Computed values

B₁₄CoY₄ (space group No. 128) by r2SCAN meta-GGA => plasma energy 2.84 eV, rms Fermi velocity ⟨v_F²⟩^(1/2) 3.57 ×10⁵ m/s, ρλ 23.5 ×10⁻¹⁶ Ω m², minimum unscreened plasma frequency 2.70 eV, max. plasma freq. 3.09 eV, resistivity scaling figure of merit ρλ for the best axis 18.6 ×10⁻¹⁶ Ω m²
SnTaZr (space group No. 139) by r2SCAN meta-GGA => plasma energy 3.78 eV, rms Fermi velocity ⟨v_F²⟩^(1/2) 5.09 ×10⁵ m/s, ρλ 18.6 ×10⁻¹⁶ Ω m², minimum unscreened plasma frequency 3.39 eV, max. plasma freq. 3.95 eV, resistivity scaling figure of merit ρλ for the best axis 17.7 ×10⁻¹⁶ Ω m²
Y2Zn17 (space group P63/mmc) by r2SCAN meta-GGA => plasma energy 4.06 eV, rms Fermi velocity ⟨v_F²⟩^(1/2) 6.48 ×10⁵ m/s, ρλ 20.8 ×10⁻¹⁶ Ω m², minimum unscreened plasma frequency 3.96 eV, max. plasma freq. 4.24 eV, resistivity scaling figure of merit ρλ for the best axis 19.6 ×10⁻¹⁶ Ω m²
CoLaZn₂ (space group No. 160) by r2SCAN meta-GGA => plasma energy 1.87 eV, rms Fermi velocity ⟨v_F²⟩^(1/2) 2.08 ×10⁵ m/s, ρλ 31.6 ×10⁻¹⁶ Ω m², minimum unscreened plasma frequency 1.86 eV, max. plasma freq. 1.90 eV, resistivity scaling figure of merit ρλ for the best axis 30.6 ×10⁻¹⁶ Ω m²
La5GeBi4 (space group I4/m) by r2SCAN+rVV10 => plasma energy 2.55 eV, rms Fermi velocity ⟨v_F²⟩^(1/2) 3.92 ×10⁵ m/s, ρλ 32.1 ×10⁻¹⁶ Ω m², minimum unscreened plasma frequency 2.43 eV, max. plasma freq. 2.78 eV, resistivity scaling figure of merit ρλ for the best axis 26.2 ×10⁻¹⁶ Ω m²
Ti₃V (space group No. 225) by r2SCAN meta-GGA => plasma energy 3.92 eV, rms Fermi velocity ⟨v_F²⟩^(1/2) 3.34 ×10⁵ m/s, ρλ 11.5 ×10⁻¹⁶ Ω m², degree of spin polarization of the current 3 %
P₁₂Ru₁₉Tb₅ (space group No. 189) by r2SCAN meta-GGA => plasma energy 2.05 eV, rms Fermi velocity ⟨v_F²⟩^(1/2) 2.40 ×10⁵ m/s, ρλ 30.0 ×10⁻¹⁶ Ω m², minimum unscreened plasma frequency 1.32 eV, max. plasma freq. 3.02 eV, resistivity scaling figure of merit ρλ for the best axis 14.0 ×10⁻¹⁶ Ω m²
AgCaInSc (space group No. 216) by r2SCAN meta-GGA => plasma energy 4.49 eV, rms Fermi velocity ⟨v_F²⟩^(1/2) 5.71 ×10⁵ m/s, ρλ 14.5 ×10⁻¹⁶ Ω m²
CuScY₂ (space group No. 62) by r2SCAN meta-GGA => plasma energy 1.12 eV, rms Fermi velocity ⟨v_F²⟩^(1/2) 1.71 ×10⁵ m/s, ρλ 72.7 ×10⁻¹⁶ Ω m², minimum unscreened plasma frequency 0.98 eV, max. plasma freq. 1.29 eV, resistivity scaling figure of merit ρλ for the best axis 54.1 ×10⁻¹⁶ Ω m²
Ag₂Ge₄HfNb (space group No. 99) by r2SCAN meta-GGA => plasma energy 3.27 eV, rms Fermi velocity ⟨v_F²⟩^(1/2) 5.30 ×10⁵ m/s, ρλ 26.5 ×10⁻¹⁶ Ω m², minimum unscreened plasma frequency 2.26 eV, max. plasma freq. 3.67 eV, resistivity scaling figure of merit ρλ for the best axis 21.2 ×10⁻¹⁶ Ω m²
Hf2PtAu6 (space group C2/m) by r2SCAN meta-GGA => plasma energy 3.56 eV, rms Fermi velocity ⟨v_F²⟩^(1/2) 4.83 ×10⁵ m/s, ρλ 21.0 ×10⁻¹⁶ Ω m², minimum unscreened plasma frequency 2.89 eV, max. plasma freq. 4.25 eV, resistivity scaling figure of merit ρλ for the best axis 15.9 ×10⁻¹⁶ Ω m²
Ca₂Rh (space group No. 139) by r2SCAN+rVV10 => plasma energy 4.92 eV, rms Fermi velocity ⟨v_F²⟩^(1/2) 7.14 ×10⁵ m/s, ρλ 14.9 ×10⁻¹⁶ Ω m², minimum unscreened plasma frequency 4.88 eV, max. plasma freq. 4.94 eV, resistivity scaling figure of merit ρλ for the best axis 14.6 ×10⁻¹⁶ Ω m²
GeMg₂Pt₂ (space group No. 15) by r2SCAN meta-GGA => plasma energy 4.63 eV, rms Fermi velocity ⟨v_F²⟩^(1/2) 6.22 ×10⁵ m/s, ρλ 16.1 ×10⁻¹⁶ Ω m², minimum unscreened plasma frequency 3.48 eV, max. plasma freq. 6.21 eV, resistivity scaling figure of merit ρλ for the best axis 9.65 ×10⁻¹⁶ Ω m²
MgAg6Ga (space group P-1) by r2SCAN meta-GGA => plasma energy 6.49 eV, rms Fermi velocity ⟨v_F²⟩^(1/2) 9.54 ×10⁵ m/s, ρλ 11.9 ×10⁻¹⁶ Ω m², minimum unscreened plasma frequency 6.31 eV, max. plasma freq. 6.65 eV, resistivity scaling figure of merit ρλ for the best axis 11.3 ×10⁻¹⁶ Ω m²
CrW₃ (space group No. 225) by r2SCAN meta-GGA => plasma energy 5.11 eV, rms Fermi velocity ⟨v_F²⟩^(1/2) 6.84 ×10⁵ m/s, ρλ 14.1 ×10⁻¹⁶ Ω m², degree of spin polarization of the current -40 %
Ag₂CdCl₉K₃ (space group No. 164) by r2SCAN+rVV10 => plasma energy 1.72 eV, rms Fermi velocity ⟨v_F²⟩^(1/2) 3.67 ×10⁵ m/s, ρλ 66.5 ×10⁻¹⁶ Ω m², minimum unscreened plasma frequency 1.46 eV, max. plasma freq. 1.84 eV, resistivity scaling figure of merit ρλ for the best axis 59.5 ×10⁻¹⁶ Ω m²
Ge₅Ni₃Sr₂ (space group No. 72) by r2SCAN meta-GGA => plasma energy 3.51 eV, rms Fermi velocity ⟨v_F²⟩^(1/2) 4.72 ×10⁵ m/s, ρλ 20.1 ×10⁻¹⁶ Ω m², minimum unscreened plasma frequency 3.24 eV, max. plasma freq. 3.67 eV, resistivity scaling figure of merit ρλ for the best axis 18.5 ×10⁻¹⁶ Ω m²
Ca₆Pd₅Zn (space group No. 71) by r2SCAN meta-GGA => plasma energy 4.75 eV, rms Fermi velocity ⟨v_F²⟩^(1/2) 8.21 ×10⁵ m/s, ρλ 19.0 ×10⁻¹⁶ Ω m², minimum unscreened plasma frequency 4.61 eV, max. plasma freq. 4.89 eV, resistivity scaling figure of merit ρλ for the best axis 16.9 ×10⁻¹⁶ Ω m²
CdPd₃ (space group No. 139) by r2SCAN meta-GGA => plasma energy 4.63 eV, rms Fermi velocity ⟨v_F²⟩^(1/2) 4.86 ×10⁵ m/s, ρλ 13.1 ×10⁻¹⁶ Ω m², minimum unscreened plasma frequency 4.26 eV, max. plasma freq. 4.81 eV, resistivity scaling figure of merit ρλ for the best axis 11.9 ×10⁻¹⁶ Ω m²
NiRh₃Zn₂ (space group No. 65) by r2SCAN meta-GGA => plasma energy 4.97 eV, rms Fermi velocity ⟨v_F²⟩^(1/2) 5.06 ×10⁵ m/s, ρλ 11.3 ×10⁻¹⁶ Ω m², minimum unscreened plasma frequency 4.58 eV, max. plasma freq. 5.28 eV, resistivity scaling figure of merit ρλ for the best axis 10.2 ×10⁻¹⁶ Ω m²
Hf2MnCo6 (space group Fmmm) by r2SCAN meta-GGA => plasma energy 3.37 eV, rms Fermi velocity ⟨v_F²⟩^(1/2) 3.01 ×10⁵ m/s, ρλ 16.3 ×10⁻¹⁶ Ω m², minimum unscreened plasma frequency 2.20 eV, max. plasma freq. 3.92 eV, resistivity scaling figure of merit ρλ for the best axis 13.4 ×10⁻¹⁶ Ω m²
Nb3Ge (space group I-4) by r2SCAN meta-GGA => plasma energy 1.50 eV, rms Fermi velocity ⟨v_F²⟩^(1/2) 1.65 ×10⁵ m/s, ρλ 39.5 ×10⁻¹⁶ Ω m², minimum unscreened plasma frequency 1.21 eV, max. plasma freq. 1.63 eV, resistivity scaling figure of merit ρλ for the best axis 34.9 ×10⁻¹⁶ Ω m² [experimental value: Nb3Ge (Pm-3n): plasma energy 4 eV (film, far-infrared transmission)]
YIrGe2 (space group Immm) by r2SCAN meta-GGA => plasma energy 3.24 eV, rms Fermi velocity ⟨v_F²⟩^(1/2) 5.21 ×10⁵ m/s, ρλ 26.2 ×10⁻¹⁶ Ω m², minimum unscreened plasma frequency 2.30 eV, max. plasma freq. 4.53 eV, resistivity scaling figure of merit ρλ for the best axis 13.4 ×10⁻¹⁶ Ω m²
As₂Mn₄Zr (space group No. 136) by r2SCAN meta-GGA => plasma energy 2.13 eV, rms Fermi velocity ⟨v_F²⟩^(1/2) 1.87 ×10⁵ m/s, ρλ 22.7 ×10⁻¹⁶ Ω m², minimum unscreened plasma frequency 1.96 eV, max. plasma freq. 2.21 eV, resistivity scaling figure of merit ρλ for the best axis 20.8 ×10⁻¹⁶ Ω m²